Compound; Symmetry; Case; Method; Remark; Result; expt.
ZnAl2SiO6; P-3m1; at 4.5 GPa; PBE+D3(BJ); -; volumetric strain -5.145 %; -
cubic vanadium monocarbide; -; -; LDA (VWN); -; "near-Fermi-level density of states (DOS, window half-width ≈ 0.2 eV) 0.570 states/eV per atom; mean carrier speed at the Fermi energy 4.617 10⁵ m/s"; -
Co₃PdPt₃; R3; -; PBEsol; -; total magnetic moment per atom 1.0 μB/atom; -
ZrSi₃O₈; Fmm2; uniaxial strain ∥ [001]: -1%; PBE; -; "maximum first-shell O–neighbour separation r_max 1.634 angstrom; mean strain normal to the load axis 0.344 %"; -
B1 scandium monosulfide; -; (110) plane strained biaxially by +0.75%; r2SCAN; without LO-TO splitting; top zone-centre optical mode 314 cm^-1; -
WMoS2Se2; P3m1; +0.5% biaxial strain in the (0001) plane; PBE+D3(BJ); -; cell volume per atom 19 Å³ per atom; -
TaNb₂VO₁₀; Amm2; -; PET-OMat-S (machine-learned potential); -; softest optical mode frequency at q = 0 (negative if unstable) -70.51 cm^-1; -
Ta3NbO10; Pm; +2% biaxial strain in the (001) plane; PBEsol; -; computed lowest direct bandgap 2.874 eV; -
Ti2Ta3Nb3C4; P3m1; -1.5% uniaxial strain along [0001]; PET-OMat-S (machine-learned potential); -; "strain-induced change in total energy 3.321 meV atom⁻¹; σ_uniaxial (tensile > 0) -5.166 GPa"; -
MoSTe; -; sheet; PBE; doubtful; valence band maximum below the vacuum level 5.4 eV; -
Ba₂Sn₃; Immm; -; MACE-MPA-0 (machine-learned potential); -; cell volume per atom 36 Å³ per atom; -
TaNb₃N₄; Imm2; -; r2SCAN; -; E_f -1.4 eV per atom; -
NaLiI₆O₁₆; P4̄; +1.6% biaxial strain in (100), no Poisson relaxation; r²SCAN+D3(BJ)-ATM; -; harmonic mean of the directional hole effective masses 2.814 mₑ; -
AuScSe2; P3m1; -; SevenNet-0 (machine-learned potential); doubtful: it relaxed to a cell whose proportions differ from the given one's by over 8%; "Voigt–Reuss–Hill shear modulus 5.51 GPa; Hill Young's modulus EH 15.00 GPa; elastic stiffness coefficient c11 53.44 GPa; elastic stiffness coefficient c12 34.91 GPa; elastic stiffness coefficient c13 4.58 GPa; elastic stiffness coefficient c33 14.89 GPa"; -
InSbSe₂Te; R3m; (0001) plane strained biaxially by -1%; GW (G0W0 from PBE); doubtful: the step to a band edge, which was taken from another method's bands, may not hold here; computed energy band gap 0.3 eV; -
Cd₄Sb₂O; I4/mmm; -; MACE-MPA-0 (machine-learned potential); -; cell volume per atom 23 Å³ per atom; -
WMoSe₄; -; 2D slab, in-plane εxx = εyy = +3%; GFN1-xTB (tight binding); -; "harmonic mean of the directional hole effective masses 1.577 mₑ; strain-induced change in total energy 18.38 meV atom⁻¹; mean in-plane 2D stress (positive = tensile) 2.919 N/m"; -
indium monotelluride (InTe); R3m; -; PBEsol; -; computed lowest direct bandgap 0.162 eV; InTe (I4/mcm): band gap = 0.22 eV (polycrystal, optical absorption)
Ru3NiGeSi3; Pm; -; PET-OMat-S (machine-learned potential); -; cell volume per atom 14 Å³ per atom; -
BAlAsBi; P3m1; -; LDA; -; cell volume per atom 20 Å³ per atom; -
TiMoCo₄; P6̄m2; shear strain of +1.2% between the [0001] and [11̄00] directions; PBE; -; total magnetic moment per atom 0.4 μB/atom; -
magnesium chromite (MgCr₂O₄); Cmc2₁; -; WC; -; maximum site-projected spin moment 2.562 μB; MgCr2O4 (I41/amd): ordered moment = 2.08 μB (for Cr, neutron diffraction)
HfSSe; P3m1; uniaxial strain ∥ [0001]: -4.5%; HSE06@PBE; -; computed energy band gap 1.2 eV; -
Bi₂Sb₂SeTe₅; Pm; -; PET-MAD-S 1.6 (machine-learned potential); without LO-TO splitting; top zone-centre optical mode 172 cm^-1; -